- Cr2TeO6 (space group No. 136): PBE+U a-axis lattice constant 4.630 Å, unit-cell parameter c 9.185 Å [experiment: a = 4.545, c = 8.995 Å (4 K, neutron powder diffraction)]
- MgSn2CdS4 (space group Cmmm), at 4 GPa: PW91 DOS within ~0.2 eV of EF 0.153 states/eV per atom
- NbWC (space group No. 156): PBEsol compression modulus 282 GPa
- Ba2BiTaO6 (space group Pmm2), on the lattice of Pb2BiTaO6: rev-vdW-DF2 conduction-band effective mass 0.97 m₀
- InGa4AlAs6 (space group P3m1): MS2 (remark: doubtful: it includes the strain energy of another functional's geometry) formation energy from the elements -0.34 eV per atom
- orthorhombic K3SbS4: PBE volume 30.8 Å3/atom [experiment: volume 29.12 Å³/atom (diffraction)]
- Ru5Cu3 (space group Im-3m), at 8 GPa: PBEsol a-axis lattice constant 5.852 Å, ρ 11.53 g cm⁻³, mean nearest-neighbour (NN) spacing 2.534 Å, shortest Ru–X distance (X in the first shell) 2.534 Å, distance from Ru to its farthest first-shell neighbor 2.534 Å, relative volume change -2.859 %
- BaAg2Se2 (space group I4/mmm), +2% biaxial strain in the (001) plane: PBE strain perpendicular to the (001) plane -1.723 %
- LuPtBi (space group P42/mmc): SevenNet-0 (machine-learned potential) minimum optical phonon frequency ω_min at the Γ point (imaginary modes negative) 56.79 cm-1
- K2AuPCl6 (space group No. 225): PBEsol DOS within ~0.2 eV of EF 0.111 states/eV per atom
- MoCoNiCu (space group I-4m2), +2.25% shear strain between [110] and [001]: EAM (force field) elastic strain energy 1.420 meV atom⁻¹, σ_shear 1.643 GPa
- In4PAs2Sb (space group No. 38), uniaxially strained by -1.6% along [010]: r2SCAN elastic strain energy 1.800 meV atom⁻¹, uniaxial stress (+ tensile, − compressive) -1.231 GPa
- Bi2Te2Se, 2D form, +1% in-plane biaxial strain: PBE+D3(BJ) hole conductivity effective mass (directional harmonic mean) 0.539 m₀
- Al4TeSeP2 (space group Fmm2), at 1.5 GPa: PBEsol volume 20.0 Å3/atom
- Rb4VSbO5 (space group Cm): PBE+U formation energy from the elements -1.86 eV per atom
- HfCrO4 (space group No. 14): PBE+U a-axis lattice constant 4.907 Å, b lattice parameter 4.698 Å, unit-cell parameter c 11.71 Å, β angle of the conventional unit cell 91.10 deg
- InGaSe3 (space group No. 194), using the InGaS3 cell parameters: PBE+rVV10L (remark: doubtful) DOS within ~0.2 eV of EF 0.022 states/eV per atom
- Sb2S (space group No. 64): PBEsol theoretical energy gap 0.00 eV
- RuNiAl2 (space group No. 47), P4/mmm ordering, 33% unlike pairs: vdW-DF-cx DOS within ~0.4 eV of EF 0.373 states/eV per atom, energy relative to the Cmmm ordering 22.29 meV atom⁻¹
- Hg2SSe (space group P3m1): PBE volume 28.9 Å3/atom
- Al3As2Sb (space group No. 8): r2SCAN ρ 3.903 g cm⁻³, mean nearest-neighbour (NN) spacing 2.493 Å, a-axis lattice constant 21.47 Å, b lattice parameter 4.135 Å, unit-cell parameter c 7.166 Å, β angle of the conventional unit cell 109.4 deg
- LaCeNiO4 (space group No. 107), +1.5% biaxial strain parallel to (001): PBE (remark: doubtful) volume 13.4 Å3/atom
- antiperovskite Ca3PbO (space group No. 221): HSEsol theoretical direct gap Eg,dir 0.320 eV
- LaCeBr6 (space group No. 174), uniaxially strained by +1.5% along [0001]: PBE net spin moment 0.12 μB/atom